Computed values

Formula	Symmetry	Case	Method	Remark	Computed band-gap energy [eV]	lab value
WMoS₂Se₂	Cm	two-dimensional (2D) nanosheet, 1 ML	HSE06@PBE	-	2.29	WMoS2Se2 (alloy, P63/mmc): optical gap = 1.74 eV (nanostructure, UV-Vis absorbance)
m-ZrO₂	-	-	PBE0@PBE	-	6.32	band gap = 5.3 eV
GeSb2Se2Te2	R3m	sheet, 1 layer	LDA	doubtful: the gap is so narrow that the bands may be crossed or inverted	0.12	-
MgZnO₂	Cmmm	-	HSE06	-	3.73	MgZnO2 (alloy, P63mc): band gap = 4.5 eV (film)
WMo(0 0 1) surface	P2₁/m	film thickness 5.1 Å	PBEsol	-	0.00	-
merenskyite (PdTe₂)	-	(101̄0) face, film thickness 10.6 Å	LDA	-	0.00	bulk PdTe2 (P-3m1): band gap = 0 eV (a metal, no gap)
C(1 1 0) surface	Fd3̄m	hydrogen-terminated film, 3.8 Å thick	vdW-DF-cx	doubtful	3.73	C (diamond, Fd-3m): band gap = 5.47 eV (undoped)
HfO2	-	(100) film, about 7 Å thick, with Se for the outermost O	BLYP	-	0.00	-
BP	R-3m	(11-20) surface, 8.1 Å film	PBEsol	-	0.28	bulk BP (F-43m): band gap = 2.0 eV (298 K)
BiSbSe3	R3m	-	r2SCAN	-	0.37	-
InN(1 1 0) surface	F4̄3m	film thickness 8.8 Å	PBEsol	-	0.45	bulk InN (zincblende, F-43m): band gap = 0.61 eV (direct)
NaInSe₂(112̄0) surface	R3̄m	film thickness 7.9 Å	HSE06@PBE	-	2.65	-
SnBiSbTe₄	R3m	two-dimensional (2D) nanosheet, 1 ML	LDA	-	0.61	-
SnGeO4	P-421m	(100) surface, 9.2 Å film	HSE06@PBE	-	3.34	-
Ge₄HfSn₂SiO₁₆	P1	-	RPBE	-	3.22	-
vacancy-ordered double perovskite Cs₂SnI₆(1 1 1) surface	-	film thickness 13.3 Å	HSE03	-	0.89	-
Ag₂NiSn(1 0 0) surface	P4/nmm	film thickness 8.3 Å	r2SCAN	-	0.00	-
cubic CdTe	-	-	HSE06@PBE	-	1.29	band gap = 1.56 eV (zincblende, 300 K)
In2BP2As	I-4m2	(100) surface, 3.8 Å film	r2SCAN	-	0.47	-
1T-SnSe2	P-3m1	sheet, 4 layers	HSE06@PBE	-	1.14	SnSe2 (P-3m1): band gap = 1.0 eV (n-type)
GeSiO4	C2	-	PBE+D3(BJ)	-	4.29	-
AuAgIn(112̄0) surface	R3m	film thickness 6.2 Å	BLYP	-	0.00	-
Ga₂PSb	Pmc2₁	-	HSE06+D3(BJ)-ATM	-	0.80	-
NaBiO₂	I4₁/amd	-	mBJ	-	1.75	-